{"formula": "Sr3ZnGa3Si2", "sg": "P-62m", "xc": "MACE-MPA-0 (machine-learned potential)", "single-crystal elastic constant C44 [GPa]": 26.18, "ν (Hill average)": 0.288, "isotropic aggregate VP [km/s]": 3.780, "transverse elastic wave velocity in the polycrystal [km/s]": 2.062, "Debye characteristic temperature from elastic data [K]": 240.2}
{"formula": "Be2Pb2P3Sb", "sg": "C2", "xc": "r²SCAN", "remark": "without LO-TO splitting", "highest optical phonon frequency at Γ [cm^-1]": 556}
{"formula": "FrYSe2", "sg": "R-3m", "case": "ε_[11-20] = -1.6%, uniaxial", "xc": "mBEEF", "cell volume per atom [Å3/atom]": 33.7}
{"formula": "CsRbH2S2", "sg": "Pm", "case": "(100) biaxial strain, ε∥ = +1.5%, ε⊥ = 0", "xc": "PET-OMat-S (machine-learned potential)", "wavenumber of the lowest-lying optical phonon at the Brillouin zone centre (negative if imaginary) [cm^-1]": 36.00}
{"formula": "AlB2-type ScB2", "sg": "P6/mmm", "case": "+3% uniaxial strain along [0001]", "xc": "HSE", "remark": "without LO-TO splitting", "highest optical phonon frequency at Γ [cm^-1]": 823}
{"formula": "W2CoRu5", "sg": "I4/mmm", "xc": "r²SCAN", "density [g/cc]": 14.15, "average nearest-neighbor distance [Å]": 2.683, "cell length a [Å]": 5.372, "lattice parameter c [Å]": 7.581, "average bond length from W to its 12 closest atoms [Å]": 2.684}
{"formula": "triiron silicide", "sg": "Fm-3m", "case": "ε_[001] = -0.8%, uniaxial", "xc": "LDA+SOC", "near-Fermi-level density of states (DOS, window half-width ≈ 0.2 eV) [states/eV per atom]": 0.977, "max. atomic spin moment ms [μ_B]": 2.425, "max. abs. orbital moment on a single atom [μ_B]": 0.050, "experiment": "unstrained Fe3Si (Fm-3m): ordered moment = 1.2 μB (for Fe)"}
{"formula": "Ca2RuN2", "sg": "I4/mmm", "xc": "r2SCAN-L", "near-Fermi-level density of states (DOS, window half-width ≈ 0.2 eV) [states/eV per atom]": 0.527}